Calculated properties

At the GGA-PBEsol level, ScNbB2 (space group Amm2) shows an atomic volume of 12.0 A^3/atom.

At the GGA-PBEsol level, In2Al5As7 (space group R3m) (remark: doubtful) shows an ε(0) of 13.0.

According to r²SCAN, InGa5Sb6 (space group P31m) has a minimum optical phonon frequency ω_min at the Γ point (imaginary modes negative) of 39.50 cm⁻¹, an orientation-averaged phonon thermal conductivity at room temperature of 17.48 W/mK, a κ_L (⊥ c, 300 K) of 17.33 W/mK, a phonon thermal conductivity along the c-axis at room temperature of 17.77 W/mK and an isotropic average of the lattice thermal conductivity tensor at room temperature in the absence of isotopic disorder of 17.70 W/mK.

According to DD-PBE0, Mg6Se5S (space group P-62m) has a calculated VBM–CBM gap of 3.69 eV.

According to GGA-PBEsol, BaW2S6 (space group C2/m) (remark: without LO-TO splitting) has a top zone-centre optical mode of 417 cm⁻¹.

According to PET-MAD-S 1.6 (machine-learned potential), In4As2NP (space group Cm) has a Voigt–Reuss–Hill shear modulus of 30.51 GPa, an aggregate Young's modulus Y (VRH) of 79.83 GPa, a frequency of the highest optical mode at Γ in the computed cell of 453.8 cm⁻¹, an enthalpy of mixing ΔH_mix from the Cm end members In4N3P and In4As3P of 87.29 meV/atom, a Voigt-Reuss-Hill Poisson ratio ν_VRH of 0.308 and a Vickers hardness H_V from an empirical formula of 4.608 GPa.

According to GGA-PBEsol, ordered AgBSe0.5S1.5 (space group P1) has a ⟨ε_∞⟩ of 6.612 and a polarization-averaged long-wavelength refractive index of 2.571.

At the HSE level, V2Rh (space group Fd-3m) shows a density of states within about 0.2 eV of the Fermi energy of 0.436 states/eV per atom, a Voigt–Reuss–Hill shear modulus of 85.51 GPa, an aggregate Young's modulus Y (VRH) of 228.8 GPa, a second-order elastic constant C11 of 304.2 GPa, a second-order elastic constant C12 of 200.3 GPa and a second-order elastic constant C44 of 119.4 GPa.

At the GGA-PBEsol level, CsCaLaCl6 (space group P312) shows a heat of formation of -2.38 eV atom⁻¹.

At the PBEsol+DMFT level, Mg3RuNi2In3 (space group P-62m) shows a largest lasting magnetic moment of any d shell in the paramagnetic regime of 0.157 Bohr magnetons, a largest instantaneous d-shell moment m_inst of 1.317 Bohr magnetons and a mass enhancement m*/m of 1.230.

According to LDA, Ge2Se3 (space group R-3) has a calculated VBM–CBM gap of 0.00 eV. Experiment gives Ge2Se3 (amorphous) an optical gap of 1.8 eV.

At the MACE-MPA-0 (machine-learned potential) level, MnCuFe2Pt2Ni6 (space group I4mm) shows an isotropic aggregate V_S of 2.690 km s⁻¹ and a Debye temperature from elastic wave velocities of 387.7 K.

According to r²SCAN, Li2TlAsO4 (space group I-42m) has a calculated VBM–CBM gap of 3.25 eV.

According to r²SCAN, BaCd2 (space group Fd-3m) (keeping the BaIn2 lattice) has a density of states within about 0.2 eV of the Fermi energy of 0.939 states/eV per atom, a ħω_p (directional average) of 4.200 eV and a direction-averaged ρλ of 13.68 10⁻¹⁶ Ω m².

According to r²SCAN, Ga3PAs2 (space group P6_3mc) has a heat of formation of -0.46 eV atom⁻¹.

At the HSE03 level, YPd (space group Cmcm) (uniaxial [010] strain of +2.4%) shows a calculated VBM–CBM gap of 0.00 eV.

According to GGA-PBEsol, CaAl2B2O7 (space group R32) (at 2 GPa) has a ⟨ε_∞⟩ of 2.540, a polarization-averaged long-wavelength refractive index of 1.594 and an optical birefringence (extraordinary minus ordinary) of -0.077.

According to r2SCAN+D3(BJ), indium(II) selenide (space group R-3m) has a minimum optical phonon frequency ω_min at the Γ point (imaginary modes negative) of 40.93 cm⁻¹.

At the r²SCAN level, RuCu (space group Pmma) shows a heat of formation of 0.28 eV atom⁻¹.

At the r2SCAN+D3(BJ) level, ordered AlClI1.5Br0.5 (space group P1) shows a harmonic mean of the directional hole effective masses of 1.643 mₑ, a frequency of the highest optical mode at Γ in the computed cell of 370.6 cm⁻¹ and an enthalpy of mixing ΔH_mix from the P1 end members AlClBr2 and AlClI2 of 10.01 meV/atom.

At the GGA-PBEsol level, SrMnGe (space group P4/nmm) (-1% uniaxial strain along [001]) shows a density of states within about 0.2 eV of the Fermi energy of 0.679 states/eV per atom, a spin polarization near E_F of -33.17 %, a maximum atom-resolved spin moment of 2.292 Bohr magnetons, an E_strain of 0.212 meV/atom and a uniaxial normal stress (compression negative) of -0.290 GPa. In the lab, unstrained SrMnGe (P4/nmm) shows an ordered moment of 3.29 μB (for Mn, at a low temperature, by neutron diffraction).

According to B3PW91, GeBi4Te7 (space group P-3m1) (+1.5% shear strain between [1-100] and [0001]) has a calculated minimum direct band gap of 1.351 eV. In experiments on unstrained GeBi4Te7 (P-3m1), the band gap is 0.21 eV (electrical resistivity).

According to r²SCAN, Ba2Ir2Zn (space group Immm) (remark: doubtful) has an electron-phonon mass enhancement parameter λ of 2.038 and an electronic mean free path at room temperature of 3.503 nm.

According to rVV10, In3Ga3Se2STe3 (space group P1) has an atomic volume of 29.5 A^3/atom.